As measured, AgIn2 (I4/mcm) has a volume of 22.17 Å³/atom (diffraction). Within HSE06, AgIn2 (Fm-3m) is found to have an average volume per atom of 24.6 Å^3/atom. TaNbCN (R3m) was studied in r²SCAN, where its average volume per atom equals 11.0 Å^3/atom.